When CaIr2Ga2 in #127 is calculated with PET-MAD-S 1.6 (machine-learned potential), the G_VRH is 65.89 GPa, the E_Hill is 172.8 GPa, the c11 is 248.8 GPa, the c12 is 124.3 GPa, the c13 is 79.37 GPa and the c33 is 311.1 GPa. We ran DFT (LDA) on Mg2CuInSe4 in #1 (ordering with P1 symmetry, 54% of pairs unlike) (remark: doubtful: it includes the strain energy of another functional's geometry) and found that its E − E(Cm order, 46% unlike pairs) is 16.80 meV/atom. When ScIn2SiS2 in #15 (external pressure of 1 GPa) is calculated with DFT-r2SCAN, the unit cell dimension a is 6.689 Å, the unit cell dimension b is 12.79 Å, the unit cell dimension c is 6.503 Å, the density is 4.688 g cm⁻³, the mean nearest-neighbour (NN) spacing is 2.650 Å and the shortest center-to-vertex distance in the In coordination polyhedron is 2.709 Å. When Zr6IrSb2 in #189 (+2.4% isotropic strain within the (0001) plane) is calculated with DFT-r2SCAN, the average volume per atom is 23 Å³/atom. When KLaZrSnO6 in #82 is calculated with DFT-PBEsol (remark: doubtful), the hole effective mass mh* harmonically averaged over directions is 1.607 m₀. We ran DFT-PBEsol on Ta5V2 in R-3m and found that its mean density of states in a window of roughly ±0.2 eV centred on EF is 1.465 states/eV per atom. When In4SiO8 in #12 (external pressure of 8 GPa) is calculated with DFT-PBEsol (remark: doubtful), the hole effective mass mh* harmonically averaged over directions is 3.541 m₀. When Ru4Mo3 in #139 is calculated with r2SCAN-L, the mean density of states in a window of roughly ±0.2 eV centred on EF is 1.276 states/eV per atom. We ran HISS on IrNi in #141 (remark: without LO-TO splitting) and found that its ω_max(Γ) is 273 cm⁻¹. When PdCoCu4 in #47 is calculated with EAM (force field), the G_VRH is 41.76 GPa, the E_Hill is 113.2 GPa, the VRH Poisson's ratio is 0.356, the aggregate compressional wave velocity VP is 4.452 km/s, the transverse sound velocity vt of the polycrystalline aggregate is 2.106 km/s and the θD from elastic constants is 305.4 K. We ran DFT-r2SCAN on TaNi4Al5 in #123 (+1% isotropic strain within the (001) plane) and found that its unit cell dimension a is 2.894 Å, its unit cell dimension c is 15.23 Å, its density is 7.170 g cm⁻³, its mean nearest-neighbour (NN) spacing is 2.516 Å, its shortest center-to-vertex distance in the Ni coordination polyhedron is 2.470 Å and its distance from nickel to the furthest atom in its first coordination sphere is 2.489 Å. When Y2IrPd3 in #166 is calculated with DFT-PBEsol, the average volume per atom is 18 Å³/atom. We ran DFT-PBEsol on Fr3KBr4 in #65 (-3% [010] uniaxial strain) and found that its strain energy is 4.674 meV/atom and its σ (uniaxial, tension positive) is -1.122 GPa. Measurements on unstrained Ba3Sn5 (Cmcm) find a volume of 34.51 Å³/atom (diffraction). We ran SG4 on Ba3Sn5 in #63 (+1% isotropic strain within the (001) plane) and found that its average volume per atom is 34 Å³/atom. When orthorhombic CrI2 is calculated with HSE06+D3, the theoretical band gap is 2.1 eV. We ran DFT-PBEsol on Cu4Cl2IBr in #82 and found that its average volume per atom is 21 Å³/atom. We ran EV93 on BaCa3Se4 in #74 and found that its electron effective mass m* is 0.47 m₀. When Pb2HgSSe2 in #107 is calculated with PET-OMAD-S (machine-learned potential), the G_VRH is 18.40 GPa, the E_Hill is 49.62 GPa, the c11 is 76.08 GPa, the c12 is 46.81 GPa, the c13 is 36.52 GPa and the c33 is 99.33 GPa. We ran r2SCAN+SOC on Hf2BAs in #63 and found that its mean density of states in a window of roughly ±0.2 eV centred on EF is 0.323 states/eV per atom. We ran PET-MAD-S 1.6 (machine-learned potential) on BiAsTe in Pnma and found that its formation energy per atom is -0.1 eV/atom. When CsRb3Pd2H8 in #81 (external pressure of 1 GPa) is calculated with DFT-HSE06, the volumetric strain is -6.469 %. When MgSc2SnN4 in #25 is calculated with RPA@r2SCAN, the formation energy per atom is -1.1 eV/atom. We ran DFT-r2SCAN on CdSnAsSb in #9 ([001] axis strained by +2%, remaining dimensions unchanged) and found that its mean nearest-neighbour (NN) spacing is 2.710 Å, its shortest center-to-vertex distance in the As coordination polyhedron is 2.663 Å and its distance from arsenic to the furthest atom in its first coordination sphere is 2.682 Å. When Ni2BC in P21/m is calculated with RPA@r2SCAN, the relative energy E_rel (reference: Amm2 ordering) is 54.44 meV/atom.